Crystal & Symmetry & Case & Theory & Remark & Result & expt. \\
\hline
Cu2AlBSe4 & I-4 & - & GGA-PBEsol & - & cell volume per atom 18.9 Å³ per atom & - \\
L21 MnCu₂Sb & - & - & LDA (VWN) & - & magnetic moment 0.95 μB per atom & - \\
Cs₂NaInCl₄ & No. 10 & - & r²SCAN & without LO-TO splitting & maximum zone-center phonon frequency (no LO-TO splitting) 161 1/cm & - \\
chalcopyrite GaAlAs₂ & - & - & PBEsol+D3(BJ) & doubtful: it includes the strain energy of another functional's geometry & relative total energy (R3m phase taken as zero) -1.34 meV atom⁻¹ & - \\
PtZn₂Si & No. 194 & on the lattice of PtZn2Al & r²SCAN & - & ab-plane electron-phonon resistivity at 300 K 16.45 μΩ cm; phonon contribution to the c-axis resistivity at 300 K 59.41 μΩ cm; electron-phonon coupling constant λ 0.437; mean free path of electrons at 300 K 10.04 nm & - \\
TiIrSi₂ & No. 26 & - & PET-OMat-S (machine-learned potential) & - & bulk modulus 173 GPa & - \\
SnGeO₄ & No. 13 & - & DD-PBE0 & - & calculated smallest direct gap 4.152 eV & - \\
Li2BaSnTe2Se2 & Fmm2 & - & HSE & - & calculated smallest direct gap 1.804 eV & - \\
Li2TiN2 & P-3m1 & -1.2% uniaxial strain along [1-100] & r²SCAN & - & strain energy per atom 1.468 meV atom⁻¹; uniaxial stress σ (positive in tension) -4.508 GPa & - \\
CsNaPdH₂ & No. 107 & -1.5% biaxial strain in the (001) plane & r²SCAN & - & lattice parameter along the a axis 3.879 Å; cell length c 14.58 Å; ρ_calc 4.000 g cm⁻³; avg. NN distance rNN 2.144 Å; shortest H nearest-neighbour distance 1.666 Å; distance from H to its farthest first-shell neighbor 1.679 Å & - \\
LaPtSb & No. 216 & - & LDA & - & heat of formation -1.14 eV per atom & - \\
HgCdSSe & No. 186 & - & HSE & - & minimum optical phonon frequency ω_min at the Γ point (imaginary modes negative) 22.28 1/cm & - \\
MoTa2W3 & P-3m1 & - & SCAN+rVV10 & - & cell volume per atom 16.1 Å³ per atom & - \\
HgZn₅S₆ & No. 21 & - & GGA-PBEsol & - & minimum optical phonon frequency ω_min at the Γ point (imaginary modes negative) 46.79 1/cm; ⟨ε∞⟩ 6.663; isotropic average of the lattice thermal conductivity tensor at 300 K 6.015 W/mK; average lattice thermal conductivity of the isotopically pure crystal at 300 K 6.241 W/mK; directionally averaged long-wavelength refractive index 2.581 & - \\
TiAgZnIn & P4mm & - & PET-OMAD-S (machine-learned potential) & - & bulk modulus 101 GPa & - \\
In₃As₂ & No. 166 & - & HSE & - & calculated E_gap 0.00 eV & - \\
barium hexafluorozirconate (BaZrF₆) & No. 225 & - & GGA-PBEsol & - & bulk modulus 44 GPa & - \\
LaNi & R-3m & - & HSE & - & density of electronic states g(E) within roughly 0.2 eV on either side of the Fermi level 0.824 states/eV per atom; ⟨vF⟩ 3.467 10⁵ m/s & - \\
GaAl₂N₃ & No. 71 & +0.75% biaxial strain in the (010) plane & GW (G0W0 from r2SCAN) & - & calculated smallest direct gap 4.356 eV & GaAl2N3 (alloy, P63mc): band gap 4.87 eV (film, optical transmittance and reflectance) \\
MgInAlTe₄ & No. 82 & +2% uniaxial strain along [100], other dimensions held & PBE0-1/3 & - & calculated E_gap 3.40 eV & - \\
zinc blende indium phosphide & No. 216 & +1.2% shear strain between [110] and [001] & rMS-RPBEl & - & strain energy per atom 0.523 meV atom⁻¹; shear component of the stress tensor 0.531 GPa & - \\
Cs₂RhClBr₅ & No. 107 & - & r²SCAN & without LO-TO splitting & maximum zone-center phonon frequency (no LO-TO splitting) 290 1/cm & - \\
D1a WNi₄ & - & - & GGA-PBEsol & - & cell volume per atom 11.3 Å³ per atom & volume 11.67 Å³/atom (diffraction) \\
CsPbGaCl₆ & No. 149 & - & N12-SX & - & calculated E_gap 4.62 eV & - \\